Calculated properties

When Ca1 Mo2 O4 [I4₁/amd, No. 141] (under uniaxial strain of +3.6% in the [100] direction) is calculated with PBEsol+U+SOC, the magnetic moment is 0.00 μB/atom.

We ran r²SCAN on Co1 Lu1 O1 P1 [P4/nmm, No. 129] (-1.5% (001) biaxial strain) and found that its magnetic moment is 0.12 μB/atom.

When Hf2 Ti1 V1 [F4̄3m, No. 216] is calculated with LDA, the magnetic moment is 0.26 μB/atom.

We ran optB86b-vdW on Li1 Ni1 [R3̄m, No. 166] (in the MgNi lattice) and found that its magnetic moment is 0.05 μB/atom.

When cobalt metastannate [R3̄, No. 148] is calculated with PBEsol, the magnetic moment is 0.60 μB/atom.

When Mn3Mo [Immm] (-2.4% biaxial strain in the (001) plane, other dimensions held) is calculated with TM, the magnetic moment is 0.82 μB/atom.

We ran r²SCAN on Mn3HgTe4 [R3m] (remark: not the ground state) and found that its magnetic moment is 1.88 μB/atom.

When Au2 Mg1 Si2 Ti1 [P6̄m2, No. 187] (in the MgScAu₂Si₂ lattice) is calculated with r2SCAN+D3(BJ)-ATM, the magnetic moment is 0.05 μB/atom.

We ran revTPSS on Cl8 Cu1 Pd1 Sr2 [Fmmm, No. 69] (remark: not the ground state) and found that its magnetic moment is 0.08 μB/atom.

When Ag1 Co1 Ni1 [I4mm, No. 107] is calculated with WC, the magnetic moment is 0.77 μB/atom.

Experimentally, unstrained Mn3Ge (D0_22, I4/mmm) has a saturation moment per atom of 0.23 μB (298 K, composition Mn3.4Ge). When L12 Mn₃Ge [Pm3̄m, No. 221] ((001)-plane biaxial strain: +2%, cell clamped out of plane) is calculated with HSEsol, the magnetic moment is 3.20 μB/atom.

We ran r²SCAN on Te3 Ti2 [R3̄m, No. 166] and found that its magnetic moment is 0.40 μB/atom.

When O6 Ru1 Sc1 Sr2 [Fm3̄m, No. 225] is calculated with PBEsol (remark: not the ground state), the magnetic moment is 0.24 μB/atom.

When As2 Fe1 O1 [Pmc2₁, No. 26] (under uniaxial strain of -2.4% in the [100] direction) is calculated with HSE06+D3(BJ), the magnetic moment is 0.00 μB/atom.

Experimentally, CrO2 (P42/mnm) has a saturation moment per atom of 0.6667 μB (rutile, powder, 10 K, magnetometry). We ran r²SCAN on rutile chromium(IV) oxide [P4₂/mnm, No. 136] (remark: not the ground state) and found that its magnetic moment is 0.00 μB/atom.

We ran r2SCAN+rVV10 on Co3 Ni2 Pt1 [P4/mmm, No. 123] (in the PtNi₂Al₃ lattice) and found that its magnetic moment is 1.32 μB/atom.

When Mo1 Nb1 Si3 Ti3 [P4mm, No. 99] (in the Ti₃NbMoAl₃ lattice) is calculated with rMS-RPBEl, the magnetic moment is 0.19 μB/atom.

When Fe2 Ge3 Mn4 Si3 [Imm2, No. 44] is calculated with HSE12, the magnetic moment is 1.30 μB/atom.

We ran optB88-vdW on Fe2 Mn1 Ni3 [P2/m, No. 10] and found that its magnetic moment is 1.42 μB/atom.

We ran r²SCAN on C4 Cr1 Hf1 Si2 [P3m1, No. 156] (in the HfTaSi₂C₄ lattice) and found that its magnetic moment is 0.25 μB/atom.

When Cr1 Sc5 [Cmmm, No. 65] is calculated with r²SCAN (remark: not the ground state), the magnetic moment is 0.63 μB/atom.

We ran HSE06 on Sm2ZnGa [P4/mmm] and found that its magnetic moment is 2.76 μB/atom.

We ran PBEsol on Al1 Fe1 Mn2 [F4̄3m, No. 216] (remark: doubtful) and found that its magnetic moment is 0.26 μB/atom.

When Au1 Co2 Zr2 [Immm, No. 71] is calculated with PBEsol, the magnetic moment is 0.06 μB/atom.